Calculated properties

At the DFT-r2SCAN level, Hf3CN2 (P-62m) shows a mean atomic volume of 12.3 Å^3/atom.
At the rVV10 level, HfS6SnTi (#146) (remark: without LO-TO splitting) shows a highest-frequency Γ mode without LO–TO splitting of 323 1/cm.
At the rev-vdW-DF2 level, Pt2Se3Te (#156) shows a mean atomic volume of 22.3 Å^3/atom.
According to PET-MAD-S 1.6 (machine-learned potential), Cd2Hg3Zn3Se8 (P3m1) has a mean atomic volume of 26.8 Å^3/atom.
At the HISS level, AgCY2 (#166) shows an electronic density of states near the Fermi level (within about 0.2 eV) of 0.779 states/eV per atom and a mean magnitude of the group velocity on the Fermi surface of 3.507 10⁵ m/s.
At the DFT-r2SCAN level, Co2NiGe2 (R3m) (at 12 GPa) shows an a-axis lattice constant of 3.825 angstrom, a cell parameter along the c axis of 13.12 angstrom, a mass density of 9.642 g/cm^3, an average distance from each atom to its closest neighbor of 2.323 angstrom, a shortest Co nearest-neighbour distance of 2.300 angstrom and a d_max from Co to its first coordination shell of 2.944 angstrom.
According to LDA+U, Ni5O16V4Zn (#12) has a largest on-site spin moment of 1.687 μB.
According to DFT-PBEsol, Ag2GeSnTe4 (#42) has a lowest Γ-point phonon frequency excluding acoustic modes (imaginary reported as negative) of 25.51 1/cm.
According to DFT-HSE06, zinc-blende BeS ([001] axis strained uniaxially by -1%) has a calculated bandgap energy of 4.04 eV. Experimentally, unstrained BeS (F-43m) has a band gap of 5.5 eV.
At the MEAM (force field) level, CoPt8 (#139) (+1.5% equibiaxial strain in (001), other strain components zero) shows a lowest Γ-point phonon frequency excluding acoustic modes (imaginary reported as negative) of 92.59 1/cm.
According to MACE-MPA-0 (machine-learned potential), MoNb4V (#164) has a c44 of 65.21 GPa, a ν (Hill average) of 0.414, a polycrystalline longitudinal sound velocity of 5.228 km/s, an isotropic aggregate VS of 2.001 km/s and a Debye temperature derived from elastic moduli of 262.5 K.
At the r2SCAN-L level, GePtZr (#216) shows a calculated smallest direct gap of 1.933 eV.
At the MACE-MPA-0 (machine-learned potential) level, L12 InPt3 (#221) shows a lowest Γ-point phonon frequency excluding acoustic modes (imaginary reported as negative) of 87.94 1/cm.
According to SevenNet-l3i5 (machine-learned potential), Ba2CaRuSe6 (I4/m) has a lowest Γ-point phonon frequency excluding acoustic modes (imaginary reported as negative) of -71.80 1/cm.
At the Stillinger-Weber (force field) level, Cd3HgS3Te (#25) shows a K0 of 56 GPa.
At the HLE17 level, SnO2 (I-42d) shows a calculated bandgap energy of 3.09 eV. Measurements on SnO2 (P42/mnm) find a band gap of 3.6 eV (300 K, optical).